When SnNiY₂Se₆ in No. 1 is calculated with r2SCAN+rVV10 (remark: the magnetic order is undecided), the largest atomic magnetic moment is 1.04 μB, the μ_0M_s is 0.02 T, the spin polarization ratio at the Fermi energy (absolute value) is 21 % and the magnetic energy difference ΔE = E_other − E_FM (lowest-energy other order) is 0.0 meV per magnetic atom.

When Tc₃Ba₂O₈ in No. 65 is calculated with HSE06 hybrid DFT, the largest atomic magnetic moment is 1.56 μB and the μ_0M_s is 0.00 T.

We ran r2SCAN meta-GGA on Sc₄N in No. 166 (remark: the magnetic order is undecided) and found that its largest atomic magnetic moment is 0.46 μB, its μ_0M_s is 0.21 T, its spin polarization ratio at the Fermi energy (absolute value) is 5 % and its magnetic energy difference ΔE = E_other − E_FM (lowest-energy other order) is 0.0 meV per magnetic atom.

We ran r2SCAN+U+rVV10 on NiIrCl5 in C2/c (remark: the magnetic order is undecided) and found that its largest atomic magnetic moment is 1.67 μB, its μ_0M_s is 0.16 T and its magnetic energy difference ΔE = E_other − E_FM (lowest-energy other order) is 0.0 meV per magnetic atom.

We ran r2SCAN meta-GGA on SnNiCaN₂ in No. 11 (remark: the magnetic order is undecided) and found that its largest atomic magnetic moment is 0.84 μB, its μ_0M_s is 0.12 T and its spin polarization ratio at the Fermi energy (absolute value) is 59 %.

We ran HSE06 hybrid DFT on CaNiScO4 in P21/c and found that its largest atomic magnetic moment is 1.66 μB, its μ_0M_s is 0.00 T and its magnetic energy difference ΔE = E_other − E_FM (lowest-energy other order) is -2 meV per magnetic atom.

When RbN in No. 71 is calculated with r2SCAN meta-GGA, the largest atomic magnetic moment is 0.30 μB, the μ_0M_s is 0.00 T and the magnetic energy difference ΔE = E_other − E_FM (lowest-energy other order) is -23 meV per magnetic atom.

We ran r2SCAN meta-GGA on TaSr₃O₅ in No. 71 (remark: the magnetic order is undecided) and found that its largest atomic magnetic moment is 0.08 μB, its μ_0M_s is 0.08 T and its spin polarization ratio at the Fermi energy (absolute value) is 93 %.

When cubic perovskite IrBaO₃ is calculated with r2SCAN meta-GGA, the largest atomic magnetic moment is 0.33 μB, the μ_0M_s is 0.00 T, the spin polarization ratio at the Fermi energy (absolute value) is 0.00 % and the magnetic energy difference ΔE = E_other − E_FM (lowest-energy other order) is -7.9 meV per magnetic atom. When IrBaO3 (9R, C2/m) is measured, the saturation moment per atom is 0.006 μB (single crystal, weak ferromagnetism, approximate, below Tc).

We ran r2SCAN meta-GGA on AlMnSc₂B₂ in No. 8 and found that its largest atomic magnetic moment is 3.91 μB, its μ_0M_s is 0.00 T, its spin polarization ratio at the Fermi energy (absolute value) is 0.00 % and its magnetic energy difference ΔE = E_other − E_FM (lowest-energy other order) is -27 meV per magnetic atom.

When NiYCaF₇ in No. 29 is calculated with r2SCAN+U, the largest atomic magnetic moment is 1.75 μB, the μ_0M_s is 0.00 T and the magnetic energy difference ΔE = E_other − E_FM (lowest-energy other order) is -10 meV per magnetic atom.

We ran r2SCAN+U on FeSrSi₂O₆ in No. 193 and found that its largest atomic magnetic moment is 3.40 μB, its μ_0M_s is 0.00 T and its magnetic energy difference ΔE = E_other − E_FM (lowest-energy other order) is -1 meV per magnetic atom.

We ran r2SCAN meta-GGA on Mn₂LuGe₂ in No. 139 and found that its largest atomic magnetic moment is 3.37 μB, its μ_0M_s is 0.00 T, its spin polarization ratio at the Fermi energy (absolute value) is 0.00 % and its magnetic energy difference ΔE = E_other − E_FM (lowest-energy other order) is -35 meV per magnetic atom. In experiments on it, the ordered moment is 2.32 μB (polycrystal, for Mn, 2 K, neutron powder diffraction).

We ran r2SCAN+rVV10 on V₂NbLaSe₅ in No. 4 and found that its largest atomic magnetic moment is 2.37 μB, its μ_0M_s is 0.00 T and its magnetic energy difference ΔE = E_other − E_FM (lowest-energy other order) is -227 meV per magnetic atom.

We ran r2SCAN meta-GGA on CoAg6Sn in Pmmm and found that its largest atomic magnetic moment is 2.15 μB and its spin polarization ratio at the Fermi energy (absolute value) is 17 %.

We ran r2SCAN+U on Fe₃MgO₄ in No. 31 and found that its largest atomic magnetic moment is 3.30 μB, its μ_0M_s is 0.00 T and its magnetic energy difference ΔE = E_other − E_FM (lowest-energy other order) is -57 meV per magnetic atom.